Simulation summary

compound	symmetry	case	theory	remark	result	experimental value
Zn4SSeTe2	Amm2	-	Stillinger-Weber (force field)	-	volume 24.9 Å³ per atom	-
InHf$_{3}$N	Cmcm, #63	-	TM	-	density of states within about 0.4 eV of the Fermi level 0.497 states/eV per atom	-
Al$_{2}$Ca$_{3}$As$_{4}$	C2/c, #15	-	HSE	-	shortest distance from Ca to its first shell of neighbours 2.909 Å; longest distance from Ca to its first shell of neighbours 3.755 Å	-
Cs2SI4	I4/mmm	-	HISS	-	bulk modulus 7 GPa	-
312 MAX phase Ti$_{3}$C$_{2}$Ge	-	+1.6% (0001) biaxial strain, out-of-plane dimension fixed	GGA-PBEsol	-	resistivity from phonons at 300 K (in the basal plane) 15.16 μΩ cm; resistivity from phonons at 300 K (along c) 21.06 μΩ cm; electron-phonon coupling constant λ 0.248; electrons' mean free path at 300 K 10.18 nm	unstrained Ti3C2Ge (MAX phase, P63/mmc): resistivity = 28 μΩ cm (300 K, residual resistivity ratio 5.6); unstrained Ti3C2Ge (P63/mmc): resistivity = 28.6 μΩ cm (ceramic)
CsRbCaCl4	I4mm	+1.2% biaxial strain in the (001) plane	PET-OMat-S (machine-learned potential)	-	volume 36.5 Å³ per atom	-
Al$_{2}$Ga$_{3}$P$_{3}$N$_{2}$	R3m, #160	-	r²SCAN+rVV10	-	formation energy -0.47 eV per atom	-
Ga$_{2}$Ru	Fddd, #70	(100)-plane biaxial strain: +1%	r²SCAN	-	lattice constant a 4.696 Å; lattice constant b 8.269 Å; lattice constant c 8.768 Å; density 9.386 g/cm³; mean distance to the nearest neighbour 2.575 Å; shortest distance from Ru to its first shell of neighbours 2.575 Å	Ga2Ru (orthorhombic TiSi2 type, Fddd): a = 8.19, c = 8.712 Å (ceramic, powder XRD, on the paper's own axes)
Nb$_{2}$Cd$_{3}$O$_{8}$	C2/m, #12	-	r²SCAN	-	theoretical smallest direct gap 3.806 eV	-
Ti$_{2}$SnS$_{6}$	C2/m, #12	-	r²SCAN+rVV10	doubtful	hole mass (harmonic mean over directions) 0.558 m_e	-
GaZnCa$_{2}$	Fm$\bar{3}$m, #225	-	WC	-	theoretical band gap 0.00 eV	-
diindium trisulfide	R$\bar{3}$c, #167	at 4 GPa	r²SCAN+rVV10	-	theoretical band gap 1.42 eV	In2S3 (β, I41/amd) at ambient pressure: band gap = 2.1 eV (indirect)
Sc$_{4}$Ca$_{3}$O$_{9}$	R$\bar{3}$, #148	-	GGA-PBEsol	-	elastic constant C13 73.92 GPa; elastic constant C33 297.7 GPa; elastic constant C44 47.80 GPa; Poisson's ratio (Hill average) 0.303; longitudinal speed of sound in a polycrystal 8.019 km/s; transverse speed of sound in a polycrystal 4.265 km/s	-
MgZr3N	Pmmm	-2.4% biaxial strain in the (100) plane	HSE	-	volume 18.3 Å³ per atom	-
AlInCuLiTe$_{4}$	I$\bar{4}$, #82	[110] axis strained uniaxially by +1%	HSEsol	-	theoretical band gap 2.01 eV	-
KNaMg2Si4O10F2	C2/m	-3% uniaxial strain along [100]	HSEsol	-	theoretical smallest direct gap 7.182 eV	-
NiCoWSi$_{3}$	Pmm2, #25	-	SG4	-	volume 13.5 Å³ per atom	-
Na3HF2	P-3m1	-	LDA	-	volume 11.9 Å³ per atom	-
Zn$_{2}$CdS$_{3}$	P3m1, #156	+2.4% (11$\bar{2}$0) biaxial strain, out-of-plane dimension fixed	PBE0@PBE	-	theoretical smallest direct gap 3.061 eV	-
SiAsN	P2$_{1}$3, #198	-	DD-r²SCANH	-	theoretical band gap 1.62 eV	-
TiV$_{2}$S$_{5}$Te	P3m1, #156	-	HISS	-	net magnetic moment 0.24 μB per atom	-
Al$_{3}$PdHf$_{2}$	R$\bar{3}$m, #166	-	GGA-PBEsol	without LO-TO splitting	highest zone-center phonon frequency 475 cm⁻¹	-
chalcopyrite MgGeSb$_{2}$	-	at 1.5 GPa	LDA+SOC	without LO-TO splitting	highest zone-center phonon frequency 273 cm⁻¹	-
FePTe	P21/c	-	GGA-PBEsol	-	volume 16.1 Å³ per atom	-